Simulation summary

At the BEEF-vdW level, Ge3SeTe2 in Pmmn (-1.2% uniaxial strain along [100]) shows a strain-induced change in total energy of 0.888 meV atom⁻¹ and a uniaxial stress σ (positive in tension) of -0.807 GPa.
At the r²SCAN+D3(BJ) level, uzonite (tetraarsenic pentasulfide) shows a calculated VBM–CBM gap of 1.99 eV.
According to GGA-PBEsol, Sr3Fe3Si2NbO14 in P321 (uud state) has a relative energy ΔE (FM start = 0) of -65.38 meV per Fe atom.
According to SevenNet-l3i5 (machine-learned potential), Pb2V3O8 in C2/m has a B0 of 78 GPa.
According to PET-OMAD-S+D3(BJ) (machine-learned potential), BeZn2Se2Te in P3m1 (+2.25% biaxial strain in the (10-10) plane) has a strain-induced change in total energy of 7.999 meV atom⁻¹ and a mean in-plane normal stress in the tension-positive convention of 2.587 GPa.
At the PET-OMat-S (machine-learned potential) level, KErS2 in P63/mmc shows a softest optical mode frequency at q = 0 (negative if unstable) of 35.78 cm^-1.
According to r²SCAN, a 2D sheet of zinc chloride (ZnCl2) has an average two-dimensional elastic modulus E2D of 35.85 N/m.
At the r²SCAN+rVV10 level, V4ZrS10 in P-3m1 (-3% (0001) biaxial strain) shows a cell length a of 3.258 Å, a unit cell dimension c of 29.08 Å, a volumetric mass density of 3.824 g cm⁻³, an average nearest-neighbor distance of 2.384 Å, a minimum first-shell coordination distance d_min of S of 2.357 Å and a distance from S to its farthest first-shell neighbor of 2.493 Å.
According to r²SCAN+SOC, Na2ThSb2 in P-3m1 (+2.25% shear, axes [1-100] and [11-20]) has a strain-induced change in total energy of 1.225 meV atom⁻¹ and a shear stress of 0.550 GPa.
At the GGA-PBEsol level, Ag3POS3 in Cm shows a calculated Eg (direct) of 1.275 eV.
According to r²SCAN, Sc3As2Se in C2/m (Immm order) has a N(E) within ~0.4 eV of EF of 0.333 states/eV per atom.
At the HSE level, CsNa2As in R3m shows an atomic volume of 37.2 Å³ per atom.
According to MACE-MPA-0 (machine-learned potential), MoCu5 in P-62m has a ΔEf of 0.25 eV atom⁻¹.
According to HSE, SnGe2SiSe8 in P-4 (-0.5% biaxial strain in the (100) plane) has a calculated Eg (direct) of 2.719 eV, a strain-induced change in total energy of 0.267 meV atom⁻¹ and a mean in-plane normal stress in the tension-positive convention of -0.238 GPa.
At the MACE-MPA-0 (machine-learned potential) level, ReCoIn in I4mm shows a ΔEf of 0.25 eV atom⁻¹.
At the HSE level, Sc6Ni2Ga3Sn in I4mm shows a calculated VBM–CBM gap of 0.00 eV.
At the r²SCAN level, Zr2PdLi3Al2 in P3m1 (on the lattice of Zr2PdCu3Al2) shows a N(E) within ~0.2 eV of EF of 0.632 states/eV per atom.
According to DFT-LDA, Kr in Fm-3m (at 2 GPa) has an atomic volume of 32.1 Å³ per atom.
According to r²SCAN+rVV10, Ga3AsSeS2 in Cm has an electron effective mass m* of 0.37 m₀.
In the lab, CsCuO (Ama2) shows a volume of 25.60 Å³/atom (diffraction). According to r²SCAN+D4, CsCuO in I4/mmm has an atomic volume of 24.2 Å³ per atom.
According to GGA-PBEsol, Nb7Ru in Im-3m has a softest optical mode frequency at q = 0 (negative if unstable) of 106.8 cm^-1.
At the r²SCAN level, CaPt3B in P4mm shows a B0 of 171 GPa.
According to r²SCAN, ZnInSnN3 in Cc has a calculated VBM–CBM gap of 0.30 eV.
At the HSEsol level, CoPtNi4Si6 in Pmm2 shows a calculated VBM–CBM gap of 0.00 eV.